AM05 run on tetragonal Ag1 Na1 Se1 in P4/nmm, #129, Ag_Na^0, 24-atom supercell, referenced to the pure elements (remark: doubtful: it includes the strain energy of another functional's geometry) finished: defect formation energy = 1.5 eV
DFT-PBE run on Ga3PAsSb in P3m1, (11-20) surface, 8.0 Å film finished: CBM depth below vacuum = 3.9 eV
HSE06@PBE run on tetragonal ordered Mg0.5Hg0.5Se in P-4m2, #115 finished: calculated largest spacing between adjacent energy levels near the Fermi level = 1.337 eV, calculated HOMO-LUMO energy gap ΔE_HL = 1.337 eV
SevenNet-0 (machine-learned potential) run on rutile zinc difluoride, (001) facet, 4.7 Å thin film finished: surface energy γ = 0.7 J m-2
DFT-PBE run on tetragonal As2 Ca1 Ni2 in I4/mmm, #139, (100) facet, 6.2 Å thin film finished: surface energy γ = 1.0 J m-2
AM05 run on W3MoSi8 in P2/m, neutral C interstitial, 24-atom cell finished: density of states N(E) averaged over approximately E_F ± 0.4 eV = 0.162 states/eV per atom
HSE06@PBE run on trigonal Ga6 N1 P5 in P31m, #157 finished: calculated bandgap = 1.5 eV
DFT-PBEsol run on orthorhombic niobium subcarbide in Pnma, #62, (100) facet, 10.9 Å thin film finished: surface energy γ = 3.4 J m-2
DFT-PBE run on monoclinic Al2 As3 Ga4 P3 in Cm, #8 finished: average distance d_avg from Ga to the 4 nearest atoms = 2.437 Å, average distance d_avg from Al to the 4 nearest atoms = 2.430 Å
WC run on trigonal Fe1 Mn2 S1 Se2 in P3m1, #156, Mn_S^0, supercell of 24 atoms finished: density of states N(E) averaged over approximately E_F ± 0.4 eV = 0.739 states/eV per atom, spin polarization ratio near the Fermi energy = -18.77 %, net spin magnetisation per cell = 43.41 μ_B, largest local spin magnetic moment μ_spin = 4.112 μ_B
DFT (LDA) run on orthorhombic C1 Ge1 Si4 in Imm2, #44 finished: density of states N(E) averaged over approximately E_F ± 0.4 eV = 0.084 states/eV per atom
rev-vdW-DF2 run on zinc-blende Sn0.5Ge0.5 finished: average volume per atom = 30 Å3/atom
DFT-PBE run on cubic Au1 Co3 in Pm-3m, #221 finished: density of states N(E) averaged over approximately E_F ± 0.4 eV = 1.040 states/eV per atom, spin polarization ratio near the Fermi energy = -73.29 %, largest local spin magnetic moment μ_spin = 1.736 μ_B
PBE+D3(BJ) run on trigonal Nb1 Se1 Te1 in P-3m1, #164, atomically thin sheet, 5L finished: calculated bandgap = 0.0 eV
PET-OMAD-S (machine-learned potential) run on Rh2P in Fm-3m, (111) surface, 19.0 Å film finished: surface energy γ = 1.9 J m-2
DFT-PBEsol run on Rh in Fm-3m, (111) surface, 4.4 Å film finished: work function Φ = 5.3 eV; vs lab value: work function = 5.6 eV ((111) face)